First-principles data

* Mg3CdZn2O6 [#156]: PBEsol density ρ 5.667 g/cc, average nearest-neighbor distance 2.136 Å, lattice constant a 3.044 Å, c 15.04 Å, average distance from Mg to its 6 nearest neighbors 2.119 Å, average distance from Cd to its 6 nearest neighbors 2.321 Å
* C49 ZrSi2, (001)-oriented surface, 3.7 Å thick: PBE near-Fermi-level density of states (DOS, window half-width ≈ 0.2 eV) 0.560 states/eV per atom
* CoSn2 [#140], (101)-oriented surface, 8.2 Å thick: LDA calculated bandgap energy 0.0 eV
* InGaBi2 [#115]: LDA formation energy 0.0 eV per atom
* WGe2 [#139]: RPBE (remark: doubtful: it includes the strain energy of another functional's geometry) formation energy 0.2 eV per atom
* TiMoTe4 [#12], atomically thin sheet, 1 ML: rev-vdW-DF2 near-Fermi-level density of states (DOS, window half-width ≈ 0.2 eV) 0.662 states/eV per atom
* Co6MoSi6 [P6/mmm], (10-11) surface, 11.0 Å film: PET-OMat-S (machine-learned potential) surface formation energy 2.0 J m⁻²
* CaAg [Cmcm], (100) surface, 8.2 Å film: r2SCAN near-Fermi-level density of states (DOS, window half-width ≈ 0.2 eV) 0.622 states/eV per atom
* ZrTiO4 [I-4m2], (100) surface, 7.8 Å film: HSEsol calculated bandgap energy 4.5 eV; vs observed: bulk ZrTiO4 (alloy, Pbcn): band gap 3.65 eV (diffuse reflectance at room temperature)
* Al2GaN3 [#139], S on the N site (S_N) (next to 2 Al and 4 Ga), 1 out of 15: LDA calculated width of the largest electronic gap close to E_F 1.469 eV, calculated occupied-unoccupied gap 0.000 eV; vs observed: Al2GaN3 (alloy, P63mc): band gap 4.87 eV (film, optical transmittance and reflectance)
* SnGeO4 [#31], Al on the Ge site (Al_Ge), 1 out of 4: HSE06+D3(BJ) (remark: doubtful) net spin magnetic moment per cell 0.500 Bohr magnetons, largest atomic spin magnetic moment 0.195 Bohr magnetons
* Na2O6IBr [#4]: r2SCAN (remark: doubtful: it includes the strain energy of another functional's geometry) energy relative to the composition-weighted average of NaO3Br and NaO3I in their P213 forms 4.358 meV atom⁻¹
* PbSe [#63], atomically thin sheet, 1 ML: HSE06@PBE CBM depth below vacuum 3.1 eV; vs observed: PbSe (Fm-3m): electron affinity 4.2 eV
* YF3 [#62], (010)-oriented surface, 10.4 Å thick: PBE surface formation energy 0.4 J m⁻²
* C15b Laves phase MgCu4Sn, neutral Cu vacancy defect (Vac_Cu), 24 atoms per supercell, pure elements as reference: r2SCAN energy of formation 1.1 eV
* Al3GaP4 [#215]: r2SCAN energy relative to the composition-weighted average of AlP and GaP in their F-43m forms 2.694 meV atom⁻¹
* W2S3Se [#8], atomically thin sheet, N = 2 layers: HSE06@PBE calculated bandgap energy 1.9 eV
* SnSi3Ge4 [#24], neutral Ge vacancy defect (Vac_Ge) (next to 2 Si and 2 Sn), 32 atoms per supercell, pure elements as reference: PBEsol (remark: doubtful) energy of formation 1.9 eV
* Mn4Al11 [P-1], Ge substituting for Al (site 3 of 6), 1 in 22: PET-OMat-S+D3(BJ) (machine-learned potential) substitution energy E_sub 0.2 eV
* SnGeSb4Se8 [#8], atomically thin sheet, N = 2 layers: LDA (remark: doubtful) E_vac − E_F 4.7 eV
* AlInGaPSb2 [#20], (110)-oriented surface, 17.2 Å thick: PBE0@PBE ionization energy 5.0 eV
* CaFCl [P63/mmc], (11-20) surface, 5.9 Å film: PBE+D3(BJ) (remark: doubtful: it includes the strain energy of another functional's geometry) surface formation energy 0.8 J m⁻²
* Cd4Se2TeS [Pm]: PBE energy relative to the composition-weighted average of Cd2SeTe and Cd2SeS in their R3m forms 10.02 meV atom⁻¹
* MgZnTe2 [#156], neutral antisite Te on the Zn sublattice (Te_Zn), 36 atoms per supercell, pure elements as reference: PET-OMAD-S (machine-learned potential) energy of formation 2.4 eV